{"formula": "ordered Ga2Se1.5Te1.5", "sg": "C2/m, No. 12", "xc": "LDA", "density of states within about 0.2 eV of the Fermi energy [states/eV per atom]": 0.310}
{"formula": "Sr2NCl (strontium nitride chloride)", "sg": "R-3m, No. 166", "lab value": "volume 22.81 Å³/atom (diffraction)", "xc": "LAK", "cell volume per atom [Å³ per atom]": 23.4}
{"formula": "La2ScAlO6", "sg": "P4/mmm", "xc": "r2SCANh", "calculated electronic band gap [eV]": 4.21}
{"formula": "Li2TaNbO6", "sg": "I4mm", "xc": "HSE06@PBE", "calculated electronic band gap [eV]": 3.95}
{"formula": "ordered AlIn0.5Ga0.5S3", "sg": "R3, No. 146", "xc": "PBE", "harmonic mean of the directional hole effective masses [m0]": 0.663}
{"formula": "CuPt-ordered Ga2PAs", "sg": "R3m", "case": "on the lattice of Al2PAs", "xc": "PET-MAD-S 1.6 (machine-learned potential)", "bulk modulus B0 [GPa]": 67}
{"formula": "HfZrVN3", "sg": "Imm2", "case": "+2% biaxial strain in the (001) plane", "xc": "SevenNet-l3i5 (machine-learned potential)", "cell volume per atom [Å³ per atom]": 11.3}
{"formula": "4H-silicon carbide", "lab value": "SiC (R3m): volume 10.35 Å³/atom (diffraction)", "xc": "PBEsol", "cell volume per atom [Å³ per atom]": 10.4}
{"formula": "PtSSe", "sg": "P3m1, No. 156", "xc": "optB88-vdW", "density of states within about 0.4 eV of the Fermi energy [states/eV per atom]": 0.204}
{"formula": "CSiO4", "sg": "I4_1md, No. 109", "xc": "SevenNet-l3i5 (machine-learned potential)", "bulk modulus B0 [GPa]": 172}
{"formula": "Pb2BiNbO6", "sg": "P4/mmm", "case": "at 6 GPa", "xc": "revTPSS", "calculated electronic band gap [eV]": 0.00}
{"formula": "BaSrZrTiO6", "sg": "Pmm2", "case": "-2.4% uniaxial strain along [001]", "xc": "PBEsol", "length of lattice vector a [Å]": 4.086, "length of lattice vector b [Å]": 5.751, "lattice parameter c [Å]": 5.582, "crystallographic density Dx [g/cm^3]": 5.824, "average distance from each atom to its closest neighbor [Å]": 2.143, "shortest O nearest-neighbour distance [Å]": 1.944}
{"formula": "ordered Hf0.25Ti0.75O2", "sg": "Cm, No. 8", "xc": "GFN1-xTB (tight binding)", "remark": "doubtful", "harmonic mean of the directional hole effective masses [m0]": 3.280}
{"formula": "ZnWO4 (zinc tungstate)", "sg": "I4_1/a, No. 88", "xc": "LDA", "remark": "doubtful: it includes the strain energy of another functional's geometry", "total-energy difference E − E_P2/c [meV/atom]": 149.7}
{"formula": "Cd2LiGe", "sg": "F-43m", "case": "on the lattice of Mg2LiGe", "xc": "PBEsol", "density of states within about 0.2 eV of the Fermi energy [states/eV per atom]": 0.400, "average band velocity magnitude at EF [10⁵ m/s]": 9.250}
{"formula": "ordered Ta0.5Nb0.5Te4", "sg": "P422, No. 89", "xc": "PBE", "lowest ω_opt(Γ) (< 0 if imaginary) [cm-1]": 58.53}